Q: What does r2SCAN+rVV10 give for PdWSe4 (P2/m)?
A: The mean density of states in a window of roughly ±0.2 eV centred on EF is 0.550 states/eV per atom.

Q: What does GW (G0W0@PBE) give for Ga3PAs2 (Imm2)?
A: The calculated energy gap is 1.8 eV.

Q: What does GGA-PBEsol give for IrRu3O8 (Cmmm)?
A: The formation energy from the elements is -1.1 eV per atom.

Task: estimate the GGA-PBE result for KLiTaNbO6 (C2) (in the unit cell of LiAgTaNbO6).
Answer: average nearest-neighbour interatomic distance 2.003 Å and average distance from the K site to its 7 nearest neighbors 2.626 Å

Q: What does PBE+D3(BJ) give for WMo2ReSe8 (Pmm2)?
A: The unit cell dimension a is 3.252 Å, the unit-cell parameter b is 12.75 Å, the lattice constant c is 5.671 Å, the calculated density is 8.433 g/cm^3, the average nearest-neighbour interatomic distance is 2.519 Å and the distance from tungsten to the closest atom in its first coordination shell is 2.528 Å.

Q: What does DFT-LDA give for YNi4B (P6/mmm) ((10-10) biaxial strain, ε = +1.2%)?
A: The mean density of states in a window of roughly ±0.4 eV centred on EF is 0.555 states/eV per atom, the ΔE vs. the undeformed cell is 3.763 meV atom⁻¹ and the average in-plane stress (tensile positive) is 4.188 GPa.

Task: estimate the GW (G0W0@LDA) result for cubic CsPbBr3 (Pm-3m).
Answer: calculated energy gap 2.4 eV

Task: estimate the PET-OMat-S (machine-learned potential) result for AlTaC2 (P3m1).
Answer: lowest ω_opt(Γ) (< 0 if imaginary) 97.71 cm⁻¹

Q: What does GGA-PBEsol give for ReTaAs3 (Cm) (+2% biaxial strain in the (100) plane)?
A: The first-shell Ta bond distance (max.) is 3.344 Å and the relative change in the (100) interplanar spacing is -0.990 %.

Q: What does PET-OMat-S (machine-learned potential) give for Ag2NiGeO4 (Pmm2) (+2% biaxial strain in the (001) plane) (remark: doubtful: it relaxed to a cell whose proportions differ from the given one's by over 8%)?
A: The ΔE vs. the undeformed cell is 6.447 meV atom⁻¹ and the average in-plane stress (tensile positive) is 4.277 GPa.

Q: What does GFN1-xTB (tight binding) give for hcp Cu (P63/mmc)?
A: The atomic volume is 14 Å3/atom.
When Cu (Fm-3m) is measured, the volume is 11.58 Å³/atom (diffraction).

Task: estimate the PBE0@PBE result for NaAs (P212121) (remark: doubtful: the cell may not be fully relaxed).
Answer: calculated energy gap 1.7 eV